Computed values

orthorhombic ZnMn2O4 (zinc manganite) (Imma, orthorhombic) (-0.5% (001) biaxial strain) was studied in DFT-PBE, where its largest spin moment on one atom equals 4.067 μB. hexagonal CaMn2Al9 (P6/mmm, hexagonal) was studied in DFT-PBE, where its largest spin moment on one atom equals 0.000 μB. monoclinic Cs4Mn2O5 (Cm, monoclinic) was studied in DFT-r2SCAN, where its largest spin moment on one atom equals 3.650 μB. rhombohedral Cu5FeF8 (R-3m, rhombohedral) was studied in DFT-r2SCAN, where its largest spin moment on one atom equals 4.180 μB. tetragonal NaKNiF4 (I4mm, tetragonal) (+2.4% biaxial strain parallel to (001), zero out-of-plane strain) was studied in LDA+U, where its largest spin moment on one atom equals 1.760 μB. PbFCl-type samarium oxychloride (+1.6% (110) biaxial strain) was studied in DFT-HSE06, where its largest spin moment on one atom equals 4.890 μB. hexagonal RbFeCl3 (P6_3/mmc, hexagonal) (+1% (0001) biaxial strain) was studied in DFT-r2SCAN, where its largest spin moment on one atom equals 3.546 μB, its energy relative to the unstrained cell equals 0.725 meV/atom and its mean in-plane stress, positive in tension equals 0.406 GPa. In the lab, unstrained RbFeCl3 (P63/mmc) shows an ordered moment of 2 μB (for Fe, 1.6 K, neutron powder diffraction). double perovskite Ba2NiMoO6 was studied in DFT-PBEsol, where its largest spin moment on one atom equals 1.578 μB. As measured, Ba2NiMoO6 (Fm-3m) has an ordered moment of 2.04 μB (for Ni, by neutron diffraction, on a powder). Within DFT-PBE, a sheet of CuBrCl is found to have a largest spin moment on one atom of 0.003 μB. Within TPSS, CoAg2Al (P3m1) (remark: doubtful) is found to have a largest spin moment on one atom of 1.330 μB. MnCl2 (C2/m) (-1% uniaxial strain along [100]) was studied in rev-vdW-DF2, where its largest spin moment on one atom equals 4.398 μB, its energy relative to the unstrained cell equals 0.441 meV/atom and its uniaxial stress, positive in tension equals -0.507 GPa. cubic MoOS (F-43m, cubic) (shear strain of +3.6% between the [001] and [110] directions) was studied in PBE0@PBE, where its largest spin moment on one atom equals 1.699 μB. rhombohedral Re6Pb2MnO18 (R-3m, rhombohedral) was studied in DFT-r2SCAN, where its largest spin moment on one atom equals 4.690 μB. orthorhombic CrTaO4 (chromium tantalate) (Pmn2_1, orthorhombic) was studied in AM05, where its largest spin moment on one atom equals 2.758 μB. Within DFT-PBE, Sr2TiMnO6 (P4/mmm) (remark: not the ground state) is found to have a largest spin moment on one atom of 2.623 μB. Ba3Fe2O5F2 (I4/mmm) was studied in DFT-r2SCAN, where its largest spin moment on one atom equals 3.900 μB. rhombohedral bismuth ferrite (R3c, rhombohedral) was studied in DFT-PBEsol, where its largest spin moment on one atom equals 3.610 μB. Experiment gives it an ordered moment of 3.75 μB (R3c, for Fe). TiBiFe2O6 (R3) was studied in PBE+U, where its largest spin moment on one atom equals 4.043 μB. Ag2MnSnS4 (I-42m) (+2% biaxial strain in the (001) plane, other dimensions held) was studied in DFT-PBEsol, where its largest spin moment on one atom equals 4.149 μB, its energy relative to the unstrained cell equals 6.616 meV/atom and its mean in-plane stress, positive in tension equals 2.398 GPa. Within DFT-PBE, cubic Ta4Cr2B (Fd-3m, cubic) is found to have a largest spin moment on one atom of 0.010 μB. rhombohedral VO (vanadium monoxide) (R-3m, rhombohedral) (uniaxial strain ∥ [0001]: +0.5%) was studied in mBJ, where its largest spin moment on one atom equals 2.456 μB. orthorhombic Sr2MnGe3 (Pnnm, orthorhombic) was studied in DFT-PBE, where its largest spin moment on one atom equals 3.710 μB. Within DFT-PBEsol, tetragonal HfVO4 (P-4m2, tetragonal) is found to have a largest spin moment on one atom of 1.028 μB. CaMg2Ni9 (R-3m) was studied in DFT-PBE, where its largest spin moment on one atom equals 0.330 μB. Within DFT-r2SCAN, orthorhombic CsInVO4 (Imm2, orthorhombic) is found to have a largest spin moment on one atom of 0.870 μB. Within DFT-PBEsol, cubic SrBaRu2O6 (Fm-3m, cubic) (remark: doubtful) is found to have a largest spin moment on one atom of 1.121 μB. Within PBE+U, orthorhombic Sr2Cu2VO5 (Immm, orthorhombic) is found to have a largest spin moment on one atom of 1.640 μB. Within DFT-PBE, cubic KMoIn2F6 (Fm-3m, cubic) is found to have a largest spin moment on one atom of 2.524 μB. rhombohedral AlBiFe2O6 (R3, rhombohedral) (in the unit cell of TiBiFe2O6) was studied in DFT-PBEsol, where its largest spin moment on one atom equals 3.693 μB. Cu2CoSnSe4 (C2) (+1% biaxial strain in the (001) plane) was studied in DFT-PBEsol, where its largest spin moment on one atom equals 2.029 μB. rhombohedral MgNiO2 (R-3m, rhombohedral) was studied in WC, where its largest spin moment on one atom equals 1.568 μB. orthorhombic CsNiZrF7 (Cmcm, orthorhombic) was studied in DFT-r2SCAN, where its largest spin moment on one atom equals 1.790 μB.